DFT results

r²SCAN predicts that the (001) surface of Au2Cu3Al2 (C2/m) (18.9 Å film) has a calculated energy gap of 0.00 eV.

HISS gives an isolated sheet of triclinic Re2SSeTe2 (P-1, No. 2) (1-layer-thick film) a calculated energy gap of 1.78 eV.

GW (G₀W₀@PBE) predicts that orthorhombic bismuth selenide chloride (Pnma, No. 62) has a calculated energy gap of 2.42 eV.

TASK gives triclinic AlGaMgS2Se2 (P1, No. 1) (remark: doubtful) a harmonic mean of the directional hole effective masses of 1.528 m₀.

r2SCAN+rVV10 predicts that tetragonal Mg4NiSc5 (P4/mmm, No. 123) has a total magnetic moment per atom of 0.00 μ_B/atom.

r²SCAN predicts that orthorhombic CuRh2Sn2 (Pmma, No. 51) has a density of states N(E) averaged over approximately E_F ± 0.4 eV of 0.457 states/eV per atom.

HSE06 predicts that monoclinic Al2GaN3(100) surface (C2/m, No. 12) (6.2 Å thick layer) has a calculated E_g (direct) of 2.892 eV. Measurements on Al2GaN3 (alloy, P63mc) find a band gap of 4.87 eV (film, optical transmittance and reflectance).

OFR2 gives Pd substituting for Rh (4-fold site) in hexagonal Rh6Si4Y (P-6m2, No. 187) (sublattice concentration 1/18) (remark: doubtful: it includes the strain energy of another functional's geometry) a substitution energy of 0.15 eV.

r²SCAN gives Ta2VC2 (R-3m) a unit-cell edge length a of 3.083 Å, a unit cell dimension c of 21.64 Å, a ρ_calc of 12.22 g/cm^3, an average nearest-neighbor distance ⟨d_NN⟩ of 2.141 Å and a shortest nearest-neighbor distance of 2.140 Å. In experiments on it, a = 3.045, c = 21.81 Å (tetradymite type).

r²SCAN predicts that a neutral Al vacancy (site 1 of 5) in In2Al5P2As5 (Cm) (42-atom cell) has an avg. 1NN radial relaxation around the defect (+ outward, − inward) of -0.146 Å and a largest displacement of a host atom of 0.351 Å.

PBEsol predicts that monoclinic C7Hf3Ta4 (Cm, No. 8) has a density of states N(E) averaged over approximately E_F ± 0.4 eV of 0.261 states/eV per atom.

r2SCAN+rVV10 gives monoclinic Ge3Si9Sn4 (Pm, No. 6) a calculated largest spacing between adjacent energy levels near the Fermi level of 0.252 eV and a calculated E_LUMO − E_HOMO of 0.252 eV.

HSE06 gives Si substituting for Zn (12-fold site) in cubic NZn3Zr3 (Fd-3m, No. 227) (sublattice concentration 1/12) a density of states N(E) averaged over approximately E_F ± 0.4 eV of 0.482 states/eV per atom.

r²SCAN predicts that Pb substituting for In (site 3 of 5) in Ca3In12Sn (P4/mmm) (1 in 24) has a unit-cell edge length a of 4.650 Å, a unit cell dimension c of 19.41 Å, an average nearest-neighbor distance at the 12-coordinate dopant site of 3.372 Å and a ΔV_atom/V_atom of 0.703 %.

HSE06 predicts that a neutral Au vacancy in BaInAuGe2 (I4mm) (25-atom cell, from the pure elements) (remark: doubtful: it includes the strain energy of another functional's geometry) has a formation energy E_f of 1.79 eV.

HSE06 predicts that Si substituting for Al (next to 1 As and 3 P) in monoclinic Al3AsB2P4 (Cm, No. 8) (sublattice concentration 1/21) (remark: doubtful: the cell isn't fully relaxed) has a calculated largest spacing between adjacent energy levels near the Fermi level of 1.156 eV and a calculated E_LUMO − E_HOMO of 0.000 eV.

PET-OMAD-S (machine-learned potential) gives monoclinic Se5Sn6 (C2/m, No. 12) a V/N of 26.1 Å³ per atom.

HSE06 predicts that γ-caesium lead triiodide (Pnma, No. 62) has a calculated energy gap of 3.24 eV.

HSE12s predicts that neutral N in an interstitial position in tetragonal AgBaGa6 (P4/mmm, No. 123) (32-atom supercell) (remark: doubtful: the average over energy may be far from the value at the Fermi level itself, and can even change the other way) has a density of states N(E) averaged over approximately E_F ± 0.4 eV of 0.227 states/eV per atom.

r2SCAN+SOC predicts that tetragonal Ge2Ru2Yb(100) surface (I4/mmm, No. 139) (6.3 Å thick layer) (remark: doubtful: it includes the strain energy of another functional's geometry) has a surface energy γ of 1.93 J m⁻².

SCAN+rVV10 gives hexagonal MgPbSSe(11-20) surface (P-6m2, No. 187) (6.0 Å thick layer) (remark: doubtful: it includes the strain energy of another functional's geometry) a surface energy γ of 0.67 J m⁻².

HSE06 predicts that Ga8P7As (Fmm2) has a calculated largest spacing between adjacent energy levels near the Fermi level of 2.174 eV and a calculated E_LUMO − E_HOMO of 2.174 eV.

HSE06 predicts that La substituting for Ti (site 6 of 6) in triclinic O9Ti5 (P-1, No. 2) (sublattice concentration 1/10) has a density of states N(E) averaged over approximately E_F ± 0.4 eV of 0.002 states/eV per atom, a total magnetization of the cell of 3 Bohr magnetons and a largest on-site spin moment of 0.719 Bohr magnetons.

r²SCAN gives monoclinic Co2Ni3Pt4(001) surface (C2/m, No. 12) (12.8 Å thick layer) a density of states N(E) averaged over approximately E_F ± 0.2 eV of 0.745 states/eV per atom, a near-E_F spin polarization of -62.69 % and a largest on-site spin moment of 2.164 Bohr magnetons.

HSE06 predicts that orthorhombic PtSbSe(010) surface (Pmn2_1, No. 31) (5.2 Å thick layer) (remark: doubtful: it includes the strain energy of another functional's geometry) has a surface energy γ of 1.22 J m⁻².

BEEF-vdW gives orthorhombic GeHfIr(100) surface (Pnma, No. 62) (9.7 Å thick layer) a calculated energy gap of 0.00 eV. In the lab, bulk GeHfIr (Pnma) shows a band gap of 0 eV (a metal, no gap).

HSE06 predicts that a neutral Ti-site vacancy in a sheet of HfS6SnTi (36-atom supercell) has a valence band maximum below the vacuum level of 6.92 eV.

HSE06 gives a neutral Ni vacancy (site 3 of 7) in CoNi7Ge4 (Pm) (24-atom cell) a density of states N(E) averaged over approximately E_F ± 0.4 eV of 0.308 states/eV per atom.

rev-vdW-DF2 predicts that an isolated sheet of rhombohedral NbS8Zr3 (R-3m, No. 166) (2-layer stack) has a workfunction of 5.77 eV.

PET-OMat-S (machine-learned potential) gives the (100) surface of Pt3In (I4/mmm) (4.1 Å film) a surface energy γ of 1.32 J m⁻².

WC predicts that tetragonal Ag3Zn4 (I4/mmm, No. 139) has a density of states N(E) averaged over approximately E_F ± 0.4 eV of 0.237 states/eV per atom.

HSE06 gives monoclinic NbSe5TeTi2 (Cm, No. 8) a calculated energy gap of 0.00 eV.